Formula  Symmetry  System  measured  Theory  Remark  Result
CuCo5  Cmmm  +2.25% biaxial strain in the (100) plane  -  r2SCAN meta-GGA  -  average volume per atom 11.1 Å3/atom
NbMo3SSe7  P3m1, trigonal  -  -  r²SCAN+rVV10  -  density of electronic states g(E) within roughly 0.4 eV on either side of the Fermi level 0.218 states/eV per atom
Ir8Fe  I4/mmm, tetragonal  -  -  DFT (PBEsol)  -  total magnetic moment per atom 0.15 μ_B/atom
Sc4AgGa2In  R-3m  at 4 GPa  -  r2SCAN meta-GGA  -  density of electronic states g(E) within roughly 0.2 eV on either side of the Fermi level 0.712 states/eV per atom
barium indate (Ba2In2O5)  P2_1/c, monoclinic  -  -  SevenNet-l3i5 (machine-learned potential)  -  ΔH_f -1.92 eV per atom
Rh5NiAl6  Cmmm  -  -  DFT (PBEsol)  -  ΔH_f -1.00 eV per atom
TiMnSb  P4/nmm  -  -  HSE06 hybrid DFT  -  density of electronic states g(E) within roughly 0.2 eV on either side of the Fermi level 0.248 states/eV per atom
Ra2LaOsO6  Fm-3m  +1% biaxial strain in the (001) plane  -  r2SCAN meta-GGA  -  density 8.777 g/cm³; avg. NN distance r_NN 2.241 Å; shortest bond length from Os to its first coordination sphere 1.976 Å; longest center-to-vertex distance in the Os coordination polyhedron 1.993 Å; ε_zz (z normal to the (001) plane) -0.560 %
Os4FeGa5  P4/mmm, tetragonal  -  -  r2SCAN meta-GGA  doubtful: the result may have an error that comes from the set-up or the analysis  average distance from the Os site to its first coordination shell 2.721 Å
In5HfN6  C2/m, monoclinic  -  -  PET-OMat-S (machine-learned potential)  -  ΔH_f -0.04 eV per atom
TiCo3Al2  P4/mmm, tetragonal  -  -  PBEsol+SOC  -  density of electronic states g(E) within roughly 0.2 eV on either side of the Fermi level 0.597 states/eV per atom; largest local spin magnetic moment μ_spin 0.367 Bohr magnetons; largest absolute orbital contribution to an atom's magnetic moment 0.018 Bohr magnetons
InAl2P2As  P3m1, trigonal  with the lattice vectors of GaAl2P2As  -  r2SCAN meta-GGA  -  m_e* 0.38 m_0
BaCaN4  C2  +1.5% shear strain between [001] and [010]  -  HSE06 hybrid DFT  -  computed electronic band gap 0.00 eV
delafossite silver aluminate  R-3m, rhombohedral  under uniaxial strain of -2.4% in the [1-100] direction  unstrained AgAlO2 (P63/mmc): volume = 11.09 Å³/atom (diffraction)  SOGGA11  -  average volume per atom 11.0 Å3/atom
dicobalt boride (Co2B)  I4/mcm, tetragonal  under an applied pressure of 2.5 GPa  Co2B (I4/mcm) at ambient pressure: volume = 8.85 Å³/atom (diffraction)  r2SCAN meta-GGA  -  average volume per atom 8.5 Å3/atom
CuP2CrSe6  C2  -  -  HSE06 hybrid DFT  -  total magnetic moment per atom 0.30 μ_B/atom
Pd2As  Cmc21  -1.2% biaxial strain in the (001) plane  -  r²SCAN+rVV10  -  density of electronic states g(E) within roughly 0.4 eV on either side of the Fermi level 0.358 states/eV per atom
CaZnSi  P6_3/mmc, hexagonal  -  -  DFT-LDA  -  density of electronic states g(E) within roughly 0.2 eV on either side of the Fermi level 0.268 states/eV per atom
HfZrPtCo  F-43m, cubic  -  -  r2SCAN meta-GGA  -  average volume per atom 17.5 Å3/atom
Ti2Cu7  C2/m, monoclinic  -  -  EAM (force field)  -  softest optical mode frequency at q = 0 (negative if unstable) 73.54 cm-1
Mn5Ga2Pb  I-4m2, tetragonal  -  -  r2SCAN meta-GGA  not the ground state  ΔH_f 0.04 eV per atom
Sc2Ni9Ga  P4/mmm, tetragonal  biaxially strained by -1.2% in the (001) plane  -  DFT (PBEsol)  -  lattice parameter a 3.591 Å; c-axis lattice parameter 10.87 Å; density 8.148 g/cm³; avg. NN distance r_NN 2.505 Å; shortest bond length from Ni to its first coordination sphere 2.470 Å; longest center-to-vertex distance in the Ni coordination polyhedron 2.602 Å
LaMg5  F-43m, cubic  -  -  PET-OMAD-S (machine-learned potential)  -  ΔH_f 0.00 eV per atom
Nb3CrN3  Immm, orthorhombic  -  -  DFT (PBEsol)  -  total magnetic moment per atom 0.07 μ_B/atom
ScRuZn5  P4/mmm, tetragonal  -  -  r2SCAN meta-GGA  -  ΔH_f -0.14 eV per atom
Ba2MgN2  I4/mmm, tetragonal  -  -  rSCAN  doubtful: it includes the strain energy of another functional's geometry  ΔH_f -0.55 eV per atom
SbGa3P4  P3m1, trigonal  -  -  r2SCAN meta-GGA  -  density 4.163 g/cm³; avg. NN distance r_NN 2.390 Å; lattice parameter a 3.854 Å; c-axis lattice parameter 14.10 Å; mean distance between the antimony site and the 4 closest atoms 2.766 Å
Hf2Zr2C3O  R-3m, rhombohedral  under an applied pressure of 10 GPa  -  HSE06 hybrid DFT  -  density of electronic states g(E) within roughly 0.2 eV on either side of the Fermi level 0.226 states/eV per atom
CTe2  P42/mnm  at 0.5 GPa  -  TM  -  m_e* 0.57 m_0
Sc2TiZnN  P4/mmm  -4.5% uniaxial strain along [001]  -  HSE06 hybrid DFT  -  density of electronic states g(E) within roughly 0.2 eV on either side of the Fermi level 0.335 states/eV per atom
Ce2GeCl2  P-3m1  at 8 GPa  -  rev-vdW-DF2  -  density of electronic states g(E) within roughly 0.2 eV on either side of the Fermi level 2.508 states/eV per atom; spin polarisation near the Fermi level 84.24 %; largest local spin magnetic moment μ_spin 0.762 Bohr magnetons
Na2Se5  C2/m, monoclinic  -  -  DFT-LDA  -  computed electronic band gap 0.26 eV